Computed values

r2SCAN predicts that ScKS2O8 (C2/m) has a median energy of the optical transitions of 12.41 eV. r2SCAN+rVV10 predicts that Ti4CdC2As (P-6m2) (remark: doubtful: it includes the strain energy of another functional's geometry) has an energy of formation of -0.8 eV/atom. mTASK gives CdPb2SnTe3S (Pm) (remark: doubtful: the gap is so narrow that the bands may be inverted) a hole mass (harmonic mean over directions) of 0.146 m_e. PET-OMat-S (machine-learned potential) gives EuPd5 (P6/mmm) (+1% biaxial strain in the (0001) plane) a volume of 19 Å³/atom. HSE06 gives Na3P (Pm-3m) a volume of 41 Å³/atom. In the lab, Na3P (P63/mmc) shows a volume of 23.32 Å³/atom (165 K, diffraction). MACE-MPA-0 (machine-learned potential) predicts that CaAuGa6 (P4/mmm) has an elastic constant C44 of 24.57 GPa, a Poisson's ratio (Hill average) of 0.347, a longitudinal speed of sound in a polycrystal of 3.433 km/s, a transverse speed of sound in a polycrystal of 1.662 km/s and an elastic Debye temperature of 203.2 K. r2SCAN-L predicts that BaGa4O7 (Pmn21) (-0.5% biaxial strain in the (001) plane) has a calculated band gap of 3.1 eV. r2SCAN predicts that TiVWCo9 (R3m) (-1.2% biaxial strain in the (11-20) plane) (remark: doubtful) has an energy relative to the unstrained cell of 5.448 meV/atom. r2SCAN gives gamma′-Ni3Al (Pm-3m) an elastic constant C12 of 165.1 GPa, an elastic constant C44 of 150.6 GPa, a largest spin moment on one atom of 0.328 μB, a Poisson's ratio (Hill average) of 0.287, a longitudinal speed of sound in a polycrystal of 6.592 km/s and a transverse speed of sound in a polycrystal of 3.603 km/s. Experiment gives it a C12 of 149 GPa, a C44 of 120 GPa (γ'), an ordered moment of 0.075 μB (cubic Cu3Au type (L1_2), for Ni, magnetisation) and a Poisson's ratio of 0.305 (polycrystal, 298 K). BEEF-vdW gives AuInSn4 (I-4m2) an energy of formation of 0.0 eV/atom. HSE06 gives Ag7Al (Fmmm) a density of states within about 0.2 eV of the Fermi level of 0.214 states/eV per atom. LDA gives MoNi3 (Pmmm) (remark: doubtful: it includes the strain energy of another functional's geometry) an energy relative to the Pmmn structure of 101.0 meV/atom. HSE06 gives Ca2Al2O5 (Ima2) (at 8 GPa) a mean electron mass of 0.49 m_e. PBEsol gives Co4FePtNi12 (P-1) (+1% uniaxial strain along [100]) a density of states within about 0.4 eV of the Fermi level of 1.222 states/eV per atom, a spin polarisation near the Fermi level of -63.41 %, a largest spin moment on one atom of 2.729 μB, an energy relative to the unstrained cell of 1.018 meV/atom and a uniaxial stress, positive in tension of 2.980 GPa. HSE06 predicts that Mn2Ir2Co2GaSi (P-4m2) has a calculated band gap of 0.0 eV. PET-OMat-S (machine-learned potential) predicts that Mg3NbAu4 (P4/mmm) (+2% biaxial strain in the (001) plane) has an energy relative to the unstrained cell of 2.386 meV/atom and a mean in-plane stress, positive in tension of 1.100 GPa. PBEsol predicts that LuB12 (Fm-3m) has an energy of formation of -0.2 eV/atom. LDA gives Al7As4Sb3 (R3) (+2.4% uniaxial strain along [0001]) a mean electron mass of 0.35 m_e. PET-OMAD-S (machine-learned potential) predicts that dolomite CaMgC2O6 (R-3) (+0.8% uniaxial strain along [11-20]) has an energy relative to the unstrained cell of 0.317 meV/atom and a uniaxial stress, positive in tension of 1.157 GPa. r2SCAN+rVV10 gives Y2Os2CGe2 (C2/m) a calculated band gap of 0.0 eV. PBEsol gives TiSSe (C2) (I212121 order) a calculated band gap of 1.0 eV. EAM (force field) gives Ti4CoCu8Al3 (P4/mmm) (at 8 GPa) a volume of 13 Å³/atom. RPA@PBEsol gives Ni2CuAl (P4/mmm) (remark: doubtful: it includes the strain energy of another functional's geometry) an energy of formation of -0.4 eV/atom. In the lab, Ni2CuAl (alloy, Pm-3m) shows a formation enthalpy of -155.6 kJ/mol (high-temperature direct reaction calorimetry). rVV10 gives C26H8F4N4S2 (P21/c) (at 1 GPa) (remark: doubtful: the cell isn't fully relaxed) a hole mass (harmonic mean over directions) of 2.547 m_e.